Be5O4S (space group #160), selenium-for-sulfur substitution, 1 in 4 by GGA-PBEsol → unit-cell edge length a 2.854 Å, c-axis lattice parameter 35.22 Å, mean distance between the dopant and its 4 nearest neighbours 2.045 Å, relative variation of the volume per atom 1.237 %
RbFe2As2 (space group I4/mmm) by GGA-PBEsol → N(E) within ~0.4 eV of E_F 0.779 states/eV per atom, spin polarization near the Fermi level -55.46 %, maximum site-projected spin moment 0.836 Bohr magnetons
SnGeSeTe (space group #6), 2D form, 2 layers by HSE06@PBE → computed bandgap 0.5 eV
Ru6NbTa (space group #12), neutral tantalum vacancy, 32-atom cell, from the pure elements by GGA-PBE (remark: doubtful: it includes the strain energy of another functional's geometry) → defect formation energy 3.6 eV
WTaSSe3 (space group #156), neutral tungsten vacancy, 24-atom cell, from the pure elements by PET-OMAD-S (machine-learned potential) (remark: doubtful: it includes the strain energy of another functional's geometry) → defect formation energy 5.0 eV
GeSiS4 (space group #82), chlorine-for-sulfur substitution, 1 in 20 by GGA-PBEsol → total spin magnetic moment of the cell 1 Bohr magnetons, maximum site-projected spin moment 0.166 Bohr magnetons
KAgNa2Ti2O6 (space group C2) by SevenNet-0 (machine-learned potential) → frequency of the highest optical mode at Γ in the computed cell 731.3 1/cm
Mg4S3Te (space group #38) by MACE-MPA-0 (machine-learned potential) → bulk modulus K 48 GPa
InGa4Sb5 (space group R3m) by PET-OMat-S (machine-learned potential) → V/N 31 Å³/atom
In4Te2SeS, sheet by r²SCAN → E_f -0.6 eV/atom
B20 NiSi (space group #198), (001) surface, 6.7 Å film by GGA-PBE → N(E) within ~0.2 eV of E_F 0.379 states/eV per atom
corundum-type In2O3, (0001) surface, 9.8 Å film by GGA-PBEsol (remark: doubtful: it includes the strain energy of another functional's geometry) → surface energy γ 1.1 J m⁻²
antiperovskite SnCa3O (space group #221) by GGA-PBE → V/N 23 Å³/atom; vs measured: volume = 22.59 Å³/atom (diffraction)
Hg2SSe (space group P3m1), neutral S vacancy, 36-atom cell by PBE+D3 → computed highest occupied to lowest unoccupied eigenvalue gap 0.000 eV
InAgTe2 chalcopyrite, (110) surface, 6.7 Å film by LDA → computed direct gap E_g,dir 0.916 eV; vs measured: bulk InAgTe2 (I-42d): smallest direct gap = 1.12 eV (300 K, absorption)
GeSc2Se2Te2 (space group Imm2), (100) surface, 11.2 Å film by GGA-PBE → computed bandgap 0.4 eV
In2PSb (space group #160), (11-20) surface, 6.6 Å film by GGA-PBEsol → E_vac − E_CBM 4.6 eV
SnSb2S2Te2 (space group R3m), sheet, 1 layer by LDA (remark: doubtful) → E_vac − E_CBM 4.9 eV
Ge, (111) surface, 6.6 Å film, hydrogen-capped by LDA → VBM depth below vacuum 4.2 eV
Cs2Pb2Cl3IBr2 (space group Pmm2) by GGA-PBEsol → D_calc 4.535 g/cm³, average nearest-neighbor distance ⟨d_NN⟩ 3.060 Å, unit-cell edge length a 5.576 Å, b-axis lattice constant 6.082 Å, c-axis lattice parameter 11.59 Å, average distance from Br to its 2 nearest neighbors 3.018 Å
PbSb2O6-type CaSb2O6 (space group #162) by MACE-MPA-0 (machine-learned potential) → V/N 14 Å³/atom; vs measured: volume = 13.27 Å³/atom (294 K, diffraction)
Ti2MgO4 (space group #63) by TPSS → N(E) within ~0.4 eV of E_F 0.415 states/eV per atom
CrNbGe (space group #189), (10-10) surface, 11.6 Å film by PET-OMAD-S (machine-learned potential) → surface energy γ 2.6 J m⁻²
Al3GaO6 (space group #146) by SevenNet-l3i5 (machine-learned potential) → V/N 9 Å³/atom